Relaxed structures from a DFT study of Te on S's site in Sb2S3 (Pnma)

They can include metastable forms and reference structures, such as a clean host or a free molecule. Learned potentials proposed many of the starting structures, and made any amorphous part.

A periodic cell (S35Sb24Te), relaxed in r2SCAN+rVV10:
60
Lattice="0 0 -11.2231 0 -11.4668 0 -11.522 0 0" pbc="T T T"
Sb -7.681 -10.282 -11.179
Sb -3.855 -10.283 -11.192
Sb -0.009 -10.244 -11.197
Sb -9.605 -6.851 -10.455
Sb -1.916 -6.856 -10.45
Sb -5.759 -6.862 -10.415
S -9.625 -1.467 -10.204
S -5.785 -1.462 -10.208
S -1.943 -1.473 -10.203
S -9.62 -9.12 -9.452
S -1.91 -9.123 -9.45
S -5.76 -9.117 -9.401
Sb -0.014 -2.609 -8.958
Sb -7.696 -2.558 -8.944
Sb -3.861 -2.564 -8.946
S -7.685 -6.204 -8.693
S -3.832 -6.206 -8.687
S 0 -6.136 -8.743
S -3.856 -0.553 -7.42
S -0.01 -0.605 -7.428
S -7.687 -0.549 -7.416
Sb -11.5 -8.188 -7.203
Sb -7.667 -8.232 -7.18
Sb -3.824 -8.237 -7.178
S -9.598 -3.525 -6.657
S -1.923 -3.533 -6.664
S -5.76 -3.471 -6.633
S -5.745 -7.154 -5.911
S -9.571 -7.111 -5.924
S -1.91 -7.13 -5.915
Sb -9.609 -1.255 -5.675
Sb -1.941 -1.262 -5.691
Sb -5.774 -1.2 -5.663
Sb -11.512 -4.619 -4.893
Sb -7.667 -4.602 -4.881
Sb -3.838 -4.605 -4.873
Te -0.024 -10.158 -4.67
S -7.677 -10.01 -4.538
S -3.895 -10.014 -4.537
S -7.681 -2.322 -3.905
S -3.848 -2.325 -3.904
S -0.004 -2.332 -3.934
Sb -5.781 -8.93 -3.278
Sb -9.488 -8.854 -3.191
Sb -2.076 -8.852 -3.198
S -9.591 -5.223 -3.124
S -5.754 -5.23 -3.108
S -1.913 -5.224 -3.121
S -9.574 -10.9 -1.713
S -5.768 -10.932 -1.72
S -1.959 -10.901 -1.723
Sb -9.583 -3.201 -1.617
Sb -5.743 -3.205 -1.606
Sb -1.906 -3.201 -1.614
S -0.003 -7.996 -1
S -7.662 -8.015 -0.944
S -3.868 -8.014 -0.95
S -11.499 -4.297 -0.358
S -7.664 -4.295 -0.34
S -3.814 -4.3 -0.339

A periodic cell (S35Sb24Te, charge +2), relaxed in r2SCAN+rVV10 with forces of up to 0.16 eV/Å left:
60
Lattice="0 0 -11.2231 0 -11.4668 0 -11.522 0 0" pbc="T T T"
Sb -3.9 -10.34 -11.199
Sb -7.581 -10.119 -11.194
Sb -1.938 -6.87 -10.425
Sb -9.589 -6.844 -10.447
Sb -5.777 -6.807 -10.376
S -9.623 -1.411 -10.234
S -5.789 -1.401 -10.215
S -1.953 -1.436 -10.213
S -5.887 -9.219 -9.543
S -9.59 -9.11 -9.444
S -1.839 -9.137 -9.362
Sb -7.706 -2.524 -8.972
Sb -3.867 -2.541 -8.967
Sb -0.003 -2.528 -8.976
S -11.491 -6.227 -8.653
S -7.668 -6.228 -8.654
S -3.892 -6.349 -8.645
Sb -0.007 -8.361 -7.428
S -11.52 -0.552 -7.395
S -3.841 -0.56 -7.386
S -7.678 -0.532 -7.399
Sb -7.612 -8.293 -7.155
Sb -3.831 -8.38 -7.029
S -9.59 -3.535 -6.676
S -1.919 -3.527 -6.668
S -5.755 -3.469 -6.625
S -1.857 -7.367 -5.902
S -9.509 -7.173 -5.925
S -5.716 -7.16 -5.856
Sb -9.559 -1.282 -5.704
Sb -1.937 -1.28 -5.673
Sb -5.75 -1.21 -5.645
Sb -7.652 -4.567 -4.873
Sb -3.856 -4.6 -4.887
Sb -0.007 -4.61 -4.916
S -3.843 -9.964 -4.464
S -7.63 -9.941 -4.502
Te -11.362 -10.339 -4.223
S 0 -2.367 -3.91
S -7.681 -2.312 -3.874
S -3.836 -2.332 -3.898
Sb -9.386 -8.434 -3.556
Sb -5.736 -8.818 -3.286
S -1.915 -5.265 -3.133
S -9.589 -5.226 -3.131
S -5.747 -5.23 -3.11
Sb -2.071 -8.735 -3.032
S -10.084 -10.935 -2.202
S -5.73 -10.879 -1.717
S -2.019 -10.891 -1.686
Sb -1.906 -3.257 -1.607
Sb -9.596 -3.214 -1.587
Sb -5.743 -3.212 -1.608
S -0.044 -7.956 -0.973
S -7.697 -7.912 -1.025
S -3.817 -8.019 -0.891
S -11.502 -4.326 -0.309
S -7.654 -4.292 -0.308
S -3.829 -4.325 -0.312
Sb -0.059 -10.25 -0.058

A periodic cell (S35Sb24Te, charge -2), relaxed in r2SCAN+rVV10 with forces of up to 0.13 eV/Å left:
60
Lattice="0 0 -11.2231 0 -11.4668 0 -11.522 0 0" pbc="T T T"
Sb -11.497 -10.199 -11.167
Sb -3.825 -10.234 -11.176
Sb -7.643 -10.451 -11.148
Sb -9.541 -6.881 -10.487
Sb -5.783 -6.892 -10.45
Sb -1.879 -6.771 -10.382
S -5.945 -1.325 -10.403
S -1.903 -1.265 -10.403
S -9.566 -1.347 -10.265
S -1.905 -9.088 -9.451
S -9.621 -9.117 -9.421
S -5.74 -9.12 -9.368
Sb -3.399 -2.92 -9.284
Sb -0.372 -2.851 -9.18
Sb -7.697 -2.517 -9.203
S -7.67 -6.219 -8.692
S -3.815 -6.206 -8.669
S -11.511 -6.134 -8.711
S -3.786 -0.653 -7.404
S -0.119 -0.733 -7.442
S -7.657 -0.562 -7.401
Sb -11.482 -8.211 -7.171
Sb -7.65 -8.249 -7.175
Sb -3.81 -8.249 -7.156
S -9.613 -3.605 -6.587
S -5.73 -3.556 -6.527
S -1.932 -3.617 -6.382
S -9.557 -7.105 -5.928
S -5.736 -7.139 -5.916
S -1.897 -7.122 -5.896
Sb -9.602 -1.3 -5.781
Sb -5.71 -1.221 -5.767
Sb -1.959 -1.227 -5.739
Sb -11.496 -4.622 -4.795
Sb -7.662 -4.572 -4.815
Sb -3.877 -4.605 -4.78
Te -11.517 -10.167 -4.64
S -7.661 -9.96 -4.517
S -3.904 -9.951 -4.506
S -7.709 -2.293 -3.868
S -11.474 -2.364 -3.775
S -3.882 -2.354 -3.746
Sb -9.464 -8.817 -3.158
Sb -5.791 -8.844 -3.235
Sb -2.058 -8.802 -3.214
S -9.56 -5.218 -2.99
S -5.799 -5.21 -2.977
S -1.907 -5.248 -3.02
Sb -1.878 -3.103 -1.771
S -9.544 -10.887 -1.707
S -5.756 -10.881 -1.733
S -1.946 -10.835 -1.72
Sb -9.56 -3.114 -1.596
Sb -5.809 -3.085 -1.581
S -11.497 -7.959 -0.989
S -3.853 -7.974 -0.961
S -7.653 -8.009 -0.918
S -7.681 -4.274 -0.254
S -3.778 -4.22 -0.333
S -0.017 -4.23 -0.336

A periodic cell (S35Sb24Te, charge +1, atomic moments summing to 0.7 μB), relaxed in r2SCAN+rVV10:
60
Lattice="0 0 -11.2231 0 -11.4668 0 -11.522 0 0" pbc="T T T"
Sb -7.652 -10.257 -11.218
Sb -3.857 -10.273 -11.208
Sb -11.511 -10.249 -11.191
Sb -9.579 -6.857 -10.455
Sb -1.916 -6.869 -10.454
Sb -5.749 -6.845 -10.386
S -9.625 -1.451 -10.202
S -1.955 -1.458 -10.202
S -5.796 -1.434 -10.208
S -5.764 -9.153 -9.449
S -9.609 -9.127 -9.445
S -1.895 -9.128 -9.403
Sb -3.871 -2.551 -8.953
Sb -0.025 -2.588 -8.971
Sb -7.703 -2.546 -8.948
S -11.508 -6.17 -8.724
S -7.667 -6.231 -8.671
S -3.848 -6.228 -8.67
S -3.871 -0.551 -7.403
S -0.013 -0.603 -7.418
S -7.693 -0.544 -7.4
Sb -7.661 -8.271 -7.154
Sb -3.825 -8.273 -7.171
Sb -11.503 -8.196 -7.241
S -9.605 -3.532 -6.666
S -1.934 -3.528 -6.674
S -5.769 -3.474 -6.626
S -5.742 -7.169 -5.893
S -1.899 -7.175 -5.924
S -9.574 -7.139 -5.933
Sb -9.604 -1.277 -5.679
Sb -1.954 -1.273 -5.686
Sb -5.777 -1.208 -5.652
Sb -7.671 -4.589 -4.884
Sb -3.85 -4.592 -4.884
Sb 0.001 -4.61 -4.882
Te -11.507 -10.168 -4.65
S -7.659 -9.986 -4.511
S -3.881 -10.008 -4.523
S -7.697 -2.325 -3.888
S -3.848 -2.325 -3.897
S -0.008 -2.336 -3.924
Sb -5.76 -8.877 -3.309
Sb -9.448 -8.785 -3.174
Sb -2.082 -8.835 -3.166
S -9.601 -5.229 -3.123
S -5.76 -5.224 -3.119
S -1.921 -5.235 -3.123
S -9.59 -10.88 -1.752
S -5.75 -10.906 -1.724
S -1.94 -10.903 -1.729
Sb -9.592 -3.212 -1.609
Sb -5.752 -3.205 -1.616
Sb -1.912 -3.218 -1.612
S -7.662 -7.99 -0.97
S -0.002 -7.99 -0.977
S -3.838 -8.001 -0.949
S -11.509 -4.317 -0.339
S -7.667 -4.3 -0.335
S -3.828 -4.304 -0.335

A periodic cell (S35Sb24Te), relaxed in r2SCAN+rVV10:
60
Lattice="0 0 -11.2231 0 -11.4668 0 -11.522 0 0" pbc="T T T"
Sb -5.749 -6.905 -10.445
Sb -9.516 -6.821 -10.352
Sb -1.978 -6.811 -10.353
S -9.626 -1.432 -10.184
S -5.787 -1.449 -10.18
S -1.951 -1.433 -10.186
S -5.756 -9.173 -9.462
S -9.608 -9.124 -9.464
S -1.901 -9.117 -9.468
Sb -7.705 -2.553 -8.923
Sb -3.861 -2.55 -8.926
Sb -0.021 -2.536 -8.936
S -11.514 -6.194 -8.647
S -7.612 -6.231 -8.612
S -3.897 -6.229 -8.614
S -7.698 -0.546 -7.396
S -3.852 -0.546 -7.395
S -0.014 -0.537 -7.389
Sb -11.505 -8.278 -7.216
Sb -7.649 -8.305 -7.166
Sb -3.831 -8.298 -7.156
S -9.604 -3.461 -6.63
S -5.767 -3.471 -6.64
S -1.925 -3.463 -6.626
S -9.57 -7.222 -5.902
S -5.736 -7.218 -5.862
S -1.896 -7.209 -5.897
Sb -9.614 -1.199 -5.646
Sb -5.778 -1.195 -5.65
Sb -1.934 -1.199 -5.648
Sb -7.669 -4.561 -4.876
Sb -3.85 -4.559 -4.879
Sb 0 -4.566 -4.862
S -7.631 -10.133 -4.621
S -3.932 -10.128 -4.618
S -0.016 -10.061 -4.59
S -7.686 -2.298 -3.887
S -3.853 -2.298 -3.888
S -0.004 -2.3 -3.883
Sb -9.572 -8.989 -3.378
Sb -1.972 -8.986 -3.375
Sb -5.777 -8.981 -3.342
S -9.59 -5.197 -3.119
S -5.759 -5.206 -3.116
S -1.925 -5.193 -3.121
S -9.577 -10.98 -1.789
S -1.946 -10.977 -1.787
S -5.76 -10.949 -1.734
Sb -9.581 -3.18 -1.592
Sb -5.751 -3.191 -1.595
Sb -1.921 -3.174 -1.595
Te -11.518 -7.704 -1.27
S -7.676 -7.982 -0.972
S -3.838 -7.979 -0.974
S -7.665 -4.297 -0.326
S -3.825 -4.294 -0.328
S -11.511 -4.246 -0.313
Sb 0 -10.281 -0.101
Sb -7.682 -10.255 -0.009
Sb -3.836 -10.251 -0.004

A periodic cell (S35Sb24Te, charge +2), relaxed in r2SCAN+rVV10 with forces of up to 0.14 eV/Å left:
60
Lattice="0 0 -11.2231 0 -11.4668 0 -11.522 0 0" pbc="T T T"
Sb -7.889 -10.095 -11.033
Sb -0.541 -10.685 -10.923
Sb -5.696 -6.893 -10.527
Sb -9.439 -6.708 -10.281
Sb -1.94 -6.973 -10.215
S -5.76 -1.458 -10.194
S -1.878 -1.497 -10.24
S -9.609 -1.441 -10.238
S -5.785 -9.15 -9.441
S -2.042 -9.29 -9.324
S -9.568 -9.021 -9.328
Sb -11.472 -2.573 -8.916
Sb -7.691 -2.532 -8.941
Sb -3.9 -2.542 -8.849
S -3.741 -6.296 -8.62
S -7.547 -6.165 -8.598
S -0.078 -6.243 -8.584
S -11.502 -0.552 -7.429
S -7.665 -0.516 -7.426
S -3.785 -0.507 -7.405
Sb -7.584 -8.319 -7.312
Sb -0.072 -8.36 -7.196
Sb -3.852 -8.356 -7.013
S -9.568 -3.451 -6.688
S -5.683 -3.415 -6.738
S -1.88 -3.446 -6.651
S -9.584 -7.2 -6.032
S -5.711 -7.168 -5.893
S -1.897 -7.262 -5.804
Sb -9.549 -1.199 -5.678
Sb -5.721 -1.178 -5.673
Sb -1.877 -1.196 -5.642
Sb -7.63 -4.552 -4.872
Sb -3.805 -4.561 -4.902
Sb -11.49 -4.545 -4.93
S -7.696 -10.093 -4.631
S -11.495 -10.026 -4.599
S -3.93 -10.081 -4.535
S -11.486 -2.303 -3.909
S -7.622 -2.278 -3.942
S -3.811 -2.297 -3.911
Sb -9.532 -8.636 -3.825
Sb -1.925 -8.951 -3.32
Sb -5.81 -8.936 -3.308
S -1.878 -5.251 -3.177
S -9.518 -5.196 -3.179
S -5.723 -5.209 -3.145
S -5.961 -10.946 -1.78
S -2.047 -11.048 -1.739
Sb -1.857 -3.26 -1.645
Sb -9.547 -3.222 -1.58
Sb -5.67 -3.223 -1.581
S -9.955 -10.234 -1.54
Te -11.262 -8.169 -1.168
S -3.897 -8.076 -0.997
S -7.673 -7.837 -0.825
S -11.45 -4.38 -0.385
S -7.617 -4.314 -0.321
S -3.76 -4.343 -0.338
Sb -4.136 -10.386 -0.13

A periodic cell (S35Sb24Te, charge -2), relaxed in r2SCAN+rVV10:
60
Lattice="0 0 -11.2231 0 -11.4668 0 -11.522 0 0" pbc="T T T"
Sb -7.694 -10.225 -11.158
Sb -5.759 -6.935 -10.424
Sb -9.535 -6.649 -10.367
Sb -2.006 -6.855 -10.314
S -9.625 -1.407 -10.292
S -5.759 -1.51 -10.198
S -1.975 -1.513 -10.235
S -9.6 -9.125 -9.462
S -5.759 -9.202 -9.427
S -1.88 -9.148 -9.392
Sb -11.474 -2.635 -9.048
Sb -7.714 -2.604 -8.956
Sb -3.871 -2.601 -8.821
S -3.891 -6.289 -8.562
S -11.493 -6.224 -8.593
S -7.613 -6.232 -8.576
S -11.478 -0.532 -7.501
S -7.768 -0.522 -7.523
S -3.841 -0.486 -7.507
Sb -11.465 -8.339 -7.246
Sb -7.655 -8.322 -7.163
Sb -3.817 -8.368 -7.12
S -5.839 -3.411 -6.831
S -1.871 -3.424 -6.761
S -9.586 -3.477 -6.6
S -9.55 -7.256 -5.878
S -1.874 -7.287 -5.887
S -5.726 -7.265 -5.839
Sb -5.79 -1.171 -5.755
Sb -1.89 -1.166 -5.761
Sb -9.629 -1.171 -5.721
Sb -3.843 -4.572 -4.899
Sb -7.705 -4.479 -4.804
Sb -0.061 -4.495 -4.793
S -3.918 -10.153 -4.606
S -7.624 -10.137 -4.581
S -0.001 -10.07 -4.54
S -3.874 -2.202 -4.206
S -0.05 -2.194 -3.961
S -7.632 -2.204 -3.932
Sb -5.761 -8.981 -3.354
Sb -1.958 -8.976 -3.363
Sb -9.57 -8.944 -3.353
S -9.612 -5.15 -3.127
S -5.619 -5.093 -3.108
S -2.049 -5.064 -3.141
S -1.935 -10.967 -1.763
S -9.563 -10.937 -1.753
S -5.729 -10.952 -1.715
Sb -5.371 -3.05 -1.479
Sb -2.335 -2.958 -1.367
Te -11.516 -7.682 -1.265
Sb -9.547 -3.211 -1.349
S -7.641 -7.979 -0.956
S -3.81 -8.003 -0.9
S -7.704 -4.396 -0.238
S -3.84 -4.5 -0.092
S -11.305 -4.351 -0.077
Sb -3.826 -10.327 -0.029
Sb -11.443 -10.244 -0.036

A periodic cell (S35Sb24Te, charge +1, atomic moments summing to 0.7 μB), relaxed in r2SCAN+rVV10:
60
Lattice="0 0 -11.2231 0 -11.4668 0 -11.522 0 0" pbc="T T T"
Sb -3.85 -10.25 -11.218
Sb -5.74 -6.924 -10.49
Sb -9.506 -6.866 -10.286
Sb -1.994 -6.777 -10.318
S -9.621 -1.415 -10.188
S -5.788 -1.431 -10.188
S -1.948 -1.415 -10.192
S -5.757 -9.179 -9.479
S -1.901 -9.093 -9.466
S -9.625 -9.164 -9.444
Sb -0.02 -2.527 -8.954
Sb -7.703 -2.541 -8.94
Sb -3.855 -2.529 -8.931
S -7.642 -6.25 -8.623
S -11.501 -6.197 -8.624
S -3.917 -6.219 -8.607
S -7.69 -0.551 -7.385
S -3.849 -0.533 -7.385
S -0.012 -0.536 -7.388
Sb -11.508 -8.311 -7.224
Sb -3.851 -8.313 -7.179
Sb -7.662 -8.355 -7.147
S -9.601 -3.47 -6.628
S -5.757 -3.474 -6.629
S -1.93 -3.469 -6.632
S -9.569 -7.249 -5.905
S -5.767 -7.207 -5.894
S -1.919 -7.244 -5.884
Sb -1.925 -1.207 -5.661
Sb -9.611 -1.21 -5.649
Sb -5.777 -1.203 -5.64
Sb -7.669 -4.56 -4.881
Sb -3.858 -4.554 -4.872
Sb 0.001 -4.569 -4.866
S -7.606 -10.114 -4.618
S -3.903 -10.074 -4.59
S 0 -10.085 -4.604
S -7.682 -2.298 -3.889
S -3.853 -2.302 -3.869
S -0.005 -2.309 -3.88
Sb -9.559 -8.978 -3.408
Sb -1.914 -9.001 -3.401
Sb -5.77 -8.937 -3.327
S -9.587 -5.204 -3.126
S -5.761 -5.214 -3.114
S -1.919 -5.204 -3.109
S -9.58 -10.964 -1.799
S -1.935 -10.959 -1.791
S -5.761 -10.924 -1.74
Sb -9.584 -3.185 -1.604
Sb -5.755 -3.204 -1.595
Sb -1.918 -3.182 -1.596
Te -0.007 -7.644 -1.292
S -3.832 -7.969 -0.97
S -7.699 -7.968 -0.946
S -7.68 -4.305 -0.317
S -3.831 -4.288 -0.317
S -11.502 -4.242 -0.303
Sb -0.003 -10.283 -0.12
Sb -7.688 -10.272 -0.017

A periodic cell (S35Sb24Te), relaxed in r2SCAN+rVV10:
60
Lattice="0 0 -11.2231 0 -11.4668 0 -11.522 0 0" pbc="T T T"
Sb -0.018 -10.286 -11.217
Sb -9.542 -6.899 -10.521
Sb -1.984 -6.909 -10.535
Sb -5.758 -6.955 -10.445
S -5.78 -1.469 -10.171
S -9.6 -1.425 -10.187
S -1.955 -1.43 -10.18
S -9.607 -9.153 -9.492
S -5.761 -9.212 -9.455
S -1.922 -9.157 -9.503
Sb -3.851 -2.55 -8.902
Sb -7.703 -2.546 -8.901
Sb -0.01 -2.466 -8.885
S -7.665 -6.273 -8.72
S -3.851 -6.269 -8.719
Te -0.015 -5.953 -8.55
S -7.687 -0.529 -7.384
S -3.849 -0.531 -7.387
S -0.011 -0.468 -7.358
Sb -7.654 -8.31 -7.193
Sb -3.831 -8.301 -7.196
Sb -11.498 -8.369 -7.009
S -9.612 -3.42 -6.62
S -5.757 -3.446 -6.621
S -1.903 -3.425 -6.621
S -5.739 -7.214 -5.934
S -9.541 -7.244 -5.841
S -1.932 -7.248 -5.833
Sb -9.593 -1.157 -5.616
Sb -5.766 -1.178 -5.627
Sb -1.945 -1.158 -5.624
Sb -7.677 -4.568 -4.863
Sb -3.837 -4.572 -4.856
Sb -11.52 -4.552 -4.849
S -7.713 -10.093 -4.56
S -3.859 -10.092 -4.562
S -0.021 -10.036 -4.527
S -7.678 -2.294 -3.893
S -3.847 -2.298 -3.888
S -0.001 -2.283 -3.868
Sb -9.592 -8.963 -3.272
Sb -5.778 -9.024 -3.272
Sb -1.971 -8.956 -3.277
S -9.591 -5.197 -3.107
S -5.756 -5.214 -3.117
S -1.915 -5.19 -3.101
S -9.622 -10.996 -1.756
S -5.773 -11.041 -1.764
S -1.918 -10.996 -1.758
Sb -9.579 -3.175 -1.59
Sb -5.744 -3.204 -1.568
Sb -1.903 -3.16 -1.587
S -3.89 -8.107 -1.059
S -7.651 -8.099 -1.041
S -0.003 -8.035 -1.017
S -11.5 -4.252 -0.336
S -7.664 -4.308 -0.325
S -3.811 -4.287 -0.32
Sb -7.719 -10.351 -0.017
Sb -3.842 -10.353 -0.025

A periodic cell (S35Sb24Te, charge +2), relaxed in r2SCAN+rVV10 with forces of up to 0.10 eV/Å left:
60
Lattice="0 0 -11.2231 0 -11.4668 0 -11.522 0 0" pbc="T T T"
Sb -9.518 -6.91 -10.622
Sb -2.019 -7.076 -10.518
Sb -5.702 -6.833 -10.418
S -9.588 -1.386 -10.18
S -5.754 -1.415 -10.174
S -1.946 -1.416 -10.181
S -9.564 -9.163 -9.57
S -1.93 -9.301 -9.498
S -5.841 -9.149 -9.463
Sb -7.677 -2.469 -8.881
Sb -3.839 -2.52 -8.888
Sb -11.509 -2.428 -8.869
S -7.636 -6.22 -8.791
S -3.835 -6.308 -8.722
Te -11.184 -5.965 -8.355
Sb -7.608 -8.363 -7.532
S -3.844 -0.522 -7.352
S -11.516 -0.46 -7.314
S -7.661 -0.47 -7.335
Sb -3.887 -8.385 -7.181
Sb -0.197 -8.726 -6.848
S -9.6 -3.35 -6.596
S -5.754 -3.431 -6.589
S -1.9 -3.415 -6.611
S -9.943 -6.99 -6.437
S -5.777 -7.267 -6.026
S -1.994 -7.271 -5.884
Sb -5.735 -1.165 -5.595
Sb -1.938 -1.179 -5.581
Sb -9.567 -1.132 -5.546
Sb -7.652 -4.539 -4.86
Sb -3.832 -4.546 -4.854
Sb 0.001 -4.493 -4.802
S -3.871 -10.069 -4.616
S -7.748 -9.871 -4.586
S -0.072 -9.971 -4.532
S -3.827 -2.297 -3.85
S -7.677 -2.295 -3.839
S -11.514 -2.243 -3.809
Sb -5.777 -8.883 -3.42
Sb -2.025 -8.878 -3.329
Sb -9.513 -8.823 -3.078
S -9.587 -5.236 -3.106
S -5.752 -5.211 -3.125
S -1.904 -5.222 -3.096
S -1.924 -10.963 -1.811
S -9.63 -10.949 -1.819
S -5.72 -10.913 -1.842
Sb -5.72 -3.213 -1.557
Sb -9.573 -3.251 -1.544
Sb -1.887 -3.239 -1.532
S -7.672 -8.092 -1.158
S -0.018 -8.059 -1.02
S -3.791 -8.001 -0.917
S -11.489 -4.337 -0.257
S -7.628 -4.308 -0.287
S -3.814 -4.345 -0.283
Sb -3.809 -10.401 -0.11
Sb -7.691 -10.348 -0.07
Sb -0.034 -10.331 -0.005

A periodic cell (S35Sb24Te, charge -2), relaxed in r2SCAN+rVV10 with forces of up to 0.28 eV/Å left:
60
Lattice="0 0 -11.2231 0 -11.4668 0 -11.522 0 0" pbc="T T T"
Sb -2.007 -6.854 -10.374
Sb -9.509 -6.771 -10.403
Sb -5.823 -6.881 -10.347
S -9.603 -1.422 -10.193
S -5.775 -1.429 -10.173
S -1.969 -1.413 -10.185
S -9.616 -9.146 -9.696
S -5.741 -9.228 -9.618
S -1.959 -9.19 -9.602
Sb -7.693 -2.581 -8.958
Sb -3.864 -2.559 -8.951
Sb -0.018 -2.612 -9.028
S -7.673 -6.311 -8.734
S -3.912 -6.244 -8.704
Te -0.018 -6.058 -8.506
S -7.681 -0.568 -7.404
S -3.847 -0.572 -7.376
S -0.034 -0.554 -7.383
Sb -3.854 -8.242 -6.868
Sb -10.961 -8.976 -6.796
Sb -8.028 -8.817 -6.75
S -5.772 -3.49 -6.635
S -1.9 -3.474 -6.611
S -9.61 -3.442 -6.64
S -9.539 -7.127 -5.773
S -5.714 -7.12 -5.77
S -2.086 -7.052 -5.717
Sb -9.631 -1.143 -5.721
Sb -5.734 -1.249 -5.598
Sb -1.977 -1.212 -5.602
Sb -3.776 -4.758 -4.894
Sb -7.632 -4.576 -4.858
Sb -11.496 -4.545 -4.858
S -3.866 -10.034 -4.604
S -7.748 -10.08 -4.535
S -11.478 -10.049 -4.522
S -7.655 -2.304 -3.87
S -3.847 -2.327 -3.899
S 0.001 -2.276 -3.885
Sb -5.741 -8.878 -3.267
Sb -1.999 -8.858 -3.262
Sb -9.632 -8.85 -3.068
S -5.752 -5.214 -3.082
S -1.894 -5.16 -3.078
S -9.585 -5.142 -3.07
S -5.79 -10.999 -1.876
S -1.908 -10.985 -1.883
S -9.617 -10.979 -1.808
Sb -5.722 -3.14 -1.66
Sb -9.559 -3.083 -1.614
Sb -1.937 -3.076 -1.632
S -7.657 -8.069 -1.171
S -3.87 -8.097 -1.24
S -0.035 -8.038 -1.181
S -7.652 -4.206 -0.355
S -11.514 -4.151 -0.345
S -3.805 -4.226 -0.348
Sb -7.65 -10.278 -0.059
Sb -3.835 -10.293 -0.102
Sb -0.042 -10.237 -0.057

A periodic cell (S35Sb24Te, charge +1, atomic moments summing to 0.7 μB), relaxed in r2SCAN+rVV10 with forces of up to 0.12 eV/Å left:
60
Lattice="0 0 -11.2231 0 -11.4668 0 -11.522 0 0" pbc="T T T"
Sb -0.016 -10.282 -11.218
Sb -2.01 -6.976 -10.504
Sb -9.533 -6.909 -10.527
Sb -5.771 -6.931 -10.424
S -5.772 -1.458 -10.177
S -9.596 -1.408 -10.184
S -1.958 -1.417 -10.184
S -9.597 -9.158 -9.499
S -1.922 -9.199 -9.469
S -5.764 -9.196 -9.448
Sb -7.696 -2.535 -8.907
Sb -3.848 -2.545 -8.904
Sb -0.01 -2.447 -8.893
S -7.672 -6.265 -8.712
S -3.844 -6.289 -8.712
Te 0.001 -5.983 -8.564
S -7.686 -0.526 -7.376
S -3.848 -0.534 -7.378
S -0.01 -0.468 -7.355
Sb -7.67 -8.317 -7.201
Sb -3.849 -8.338 -7.171
Sb -0.016 -8.434 -6.995
S -5.759 -3.451 -6.625
S -9.612 -3.417 -6.623
S -1.904 -3.418 -6.616
S -9.596 -7.21 -5.895
S -5.751 -7.208 -5.937
S -1.939 -7.249 -5.844
Sb -9.597 -1.164 -5.619
Sb -5.768 -1.191 -5.627
Sb -1.946 -1.163 -5.618
Sb -7.666 -4.559 -4.857
Sb -3.836 -4.558 -4.857
Sb -11.519 -4.537 -4.834
S -7.702 -10.051 -4.556
S -3.86 -10.073 -4.553
S -0.014 -10.023 -4.516
S -7.673 -2.295 -3.881
S -3.846 -2.294 -3.88
S -11.52 -2.278 -3.849
Sb -5.772 -8.975 -3.296
Sb -9.58 -8.918 -3.275
Sb -1.965 -8.927 -3.273
S -9.585 -5.202 -3.108
S -5.75 -5.222 -3.12
S -1.915 -5.195 -3.106
S -5.757 -10.987 -1.764
S -1.925 -10.967 -1.756
S -9.609 -10.943 -1.762
Sb -9.571 -3.185 -1.592
Sb -5.734 -3.222 -1.569
Sb -1.901 -3.174 -1.585
S -7.648 -8.053 -1.048
S -3.858 -8.052 -1.014
S -0.023 -8.017 -1.01
S -11.494 -4.265 -0.344
S -7.652 -4.311 -0.317
S -3.797 -4.32 -0.313
Sb -7.708 -10.312 -0.016
Sb -3.845 -10.345 -0.016

A periodic cell (S35Sb24Te, charge +2), relaxed in r2SCAN+rVV10 with forces of up to 0.11 eV/Å left:
60
Lattice="0 0 -11.2231 0 -11.4668 0 -11.522 0 0" pbc="T T T"
Sb -9.524 -6.911 -10.606
Sb -2.051 -7.067 -10.509
Sb -5.724 -6.828 -10.415
S -9.626 -1.369 -10.164
S -5.788 -1.402 -10.16
S -1.978 -1.4 -10.162
S -1.932 -9.279 -9.462
S -9.591 -9.154 -9.538
S -5.85 -9.138 -9.447
Sb -3.874 -2.504 -8.865
Sb -7.714 -2.447 -8.859
Sb -0.02 -2.407 -8.85
S -7.648 -6.216 -8.78
S -3.856 -6.295 -8.709
Te -11.157 -5.945 -8.279
Sb -7.627 -8.355 -7.503
S -3.882 -0.503 -7.338
S -7.703 -0.445 -7.323
S -0.032 -0.437 -7.303
Sb -3.899 -8.373 -7.166
Sb -0.195 -8.648 -6.916
S -5.791 -3.409 -6.578
S -1.933 -3.39 -6.592
S -9.632 -3.325 -6.574
S -9.899 -6.97 -6.374
S -5.793 -7.247 -6.008
S -2.007 -7.261 -5.867
Sb -1.978 -1.153 -5.563
Sb -5.782 -1.145 -5.583
Sb -9.613 -1.103 -5.531
Sb -7.695 -4.512 -4.829
Sb -3.869 -4.523 -4.844
Sb -0.04 -4.469 -4.786
S -3.898 -10.048 -4.603
S -7.774 -9.85 -4.573
S -0.077 -9.955 -4.526
S -7.713 -2.265 -3.819
S -3.864 -2.273 -3.838
S -0.03 -2.217 -3.798
Sb -5.803 -8.841 -3.433
Sb -2.022 -8.863 -3.34
Sb -9.585 -8.819 -3.087
S -9.623 -5.21 -3.087
S -5.784 -5.191 -3.107
S -1.939 -5.199 -3.084
S -9.64 -10.935 -1.806
S -5.738 -10.871 -1.823
S -1.948 -10.947 -1.799
Sb -9.616 -3.227 -1.518
Sb -5.757 -3.199 -1.532
Sb -1.918 -3.221 -1.509
S -7.694 -8.062 -1.12
S -0.038 -8.046 -1.015
S -3.796 -7.981 -0.903
S -7.669 -4.294 -0.268
S -3.844 -4.335 -0.267
S 0 -4.326 -0.24
Sb -3.832 -10.392 -0.106
Sb -7.702 -10.324 -0.052
Sb -0.043 -10.316 -0.003
